| Formula | Space group | Case | Method | Remark | Result | measured |
|---|---|---|---|---|---|---|
| ordered InP0.75Sb0.25 | P1 | V(In)^{0} center (site 2 of 4), 32-atom cell, from the pure elements | PET-OMat-S+D3(BJ) (machine-learned potential) | - | energy of formation 1.8 eV | - |
| MgGaNO | Pca21 | (100) surface, 8.4 Å film | r²SCAN | - | calculated electronic band gap 2.1 eV | - |
| Ag2GeS3 | Cmc21 | Se(S) center (next to 1 Ge), 1 in 24 | DFT-LDA | doubtful: it includes the strain energy of another functional's geometry | substitution energy E_sub 0.4 eV | - |
| Zr3TaC2N2 | R-3m | V(C)^{0} center, 32-atom cell, from the pure elements | HSE | doubtful: it includes the strain energy of another functional's geometry | energy of formation 1.2 eV | - |
| IrAsTe | P213 | (001) surface, 12.3 Å film | r2SCAN+rVV10 | - | electron affinity (EA) 4.6 eV | - |
| NbW | Cmmm | (010) surface plane, 4.5 Å film | PBEsol+DMFT | - | highest long-lived on-site d-electron moment in the paramagnetic (PM) phase 0.130 μ_B; max. instantaneous d moment 1.741 μ_B; quasiparticle mass enhancement factor m*/m_b 1.066 | - |
| CoPd5 | R32 | - | HSE | - | N(E) within ~0.4 eV of E_F 0.641 states/eV per atom; spin polarization around the Fermi energy -49.00 %; max. atomic spin moment m_s 2.636 μ_B | - |
| Sc2In2GaN5 | Immm | (010) surface plane, 6.8 Å film | HSE | - | calculated E_g (direct) 1.735 eV | - |
| K2TlPO4 | Imm2 | (100) surface, 14.2 Å film | r²SCAN | - | VBM depth below vacuum 5.3 eV | - |
| Cs2PtCl2Br2 | Pmm2 | V(Cl)^{0} center, 28-atom cell | WC | - | net spin magnetization integrated over the cell 1 μ_B; max. atomic spin moment m_s 0.662 μ_B | - |
| Sr6AlSb2 | P-62m | (10-10) surface plane, 22.4 Å film | GGA-PBEsol | - | surface energy σ 0.4 J/m² | - |
| NiAg2CuO4 | P2/m | V(Ni)^{0} center, 32-atom cell, from the pure elements | r²SCAN | - | energy of formation 4.3 eV | - |
| Zr3Fe | Cmcm | Ru substituting for Fe, 1 in 6 | GGA-PBEsol | - | N(E) within ~0.4 eV of E_F 1.221 states/eV per atom | - |
| Zn3V2O8 | Cmce | Fe substituting for V, 1 in 4 | GGA-PBEsol | - | substitution energy E_sub 5.7 eV | - |
| Mg6RhAg2 | P-3m1 | (0001) surface plane, 8.7 Å film | PET-MAD-S 1.6 (machine-learned potential) | - | surface energy σ 1.0 J/m² | - |
| Sc3Mn2PdGe3 | Amm2 | (010) surface plane, 11.3 Å film | HSE03 | not the ground state | calculated electronic band gap 0.0 eV | - |
| LuBiO4 | P2/c | (010) surface plane, 10.8 Å film | r²SCAN | doubtful: the cells may differ in a second way, such as a distortion that only some of them made, so their differences needn't come from the stated change | VBM depth below vacuum 7.4 eV | - |
| MnHfF6 | R-3 | - | GGA-PBEsol | - | bulk modulus 14 GPa | - |
| YPt2Zn | P4/mmm | neutral Y vacancy, 32-atom cell | optB88-vdW | - | N(E) within ~0.4 eV of E_F 0.308 states/eV per atom | - |
| ZrCoGe | P4/nmm | (100) surface plane, 13.3 Å film | r2SCAN+rVV10 | doubtful: it includes the strain energy of another functional's geometry | surface energy σ 2.4 J/m² | - |
| Sr2BiSbO6 | R3 | - | MACE-MPA-0+D3(BJ) (machine-learned potential) | - | volume 16 A^3/atom | - |
| strontium borophosphate | P3121 | - | HSE | - | lattice parameter a 6.878 Å; unit-cell edge length c 6.831 Å | a = 6.885 Å |
| LaPtAs | I41md | (110) surface, 8.9 Å film | PET-OMat-S (machine-learned potential) | - | surface energy σ 0.9 J/m² | - |
| Sr2Mg5Si3 | P4mm | V(Si)^{0} center (site 2 of 3), 30-atom cell, from the pure elements | r²SCAN | - | energy of formation 1.5 eV | - |
| PtCuBi2 | P-3m1 | - | PET-MAD-S 1.6 (machine-learned potential) | - | volume 22 A^3/atom | - |
| M'-yttrium tantalate | - | Bi(Ta) center, 1 in 4 | HSE | - | calculated max. energy gap near E_F 4.066 eV; calculated HOMO-LUMO gap 4.066 eV | YTaO4 (P2/c): optical gap 5.1 eV (at an unstated temperature, from absorption and luminescence, on a powder) |
| Hf2ZrN2 | R3m | V(Hf)^{0} center (site 1 of 2), 35-atom cell, from the pure elements | OFR2 | doubtful: it includes the strain energy of another functional's geometry | energy of formation 3.2 eV | - |
| TaVMo6 | P4/mmm | Nb substituting for Ta, 1 in 4 | r2SCAN+SOC | - | substitution energy E_sub 0.1 eV | - |
| calcium nitride hydride | R-3m | (11-20) surface plane, 7.1 Å film | GW (G0W0 from r2SCAN) | - | calculated electronic band gap 2.4 eV | - |
| PdIn | Pm-3m | Ru(In) center, 1 in 16 | PET-MAD-S 1.6 (machine-learned potential) | - | substitution energy E_sub 2.0 eV | - |
| Pd3PtGe2 | C2/c | (001) surface plane, 3.8 Å film | BLYP | - | N(E) within ~0.2 eV of E_F 0.416 states/eV per atom | - |
| CsScMnBr6 | P312 | - | GGA-PBEsol | - | elastic modulus C13 10.42 GPa; elastic modulus C33 16.89 GPa; elastic modulus C44 5.23 GPa; max. atomic spin moment m_s 4.462 μ_B; VRH Poisson's ratio 0.326 | - |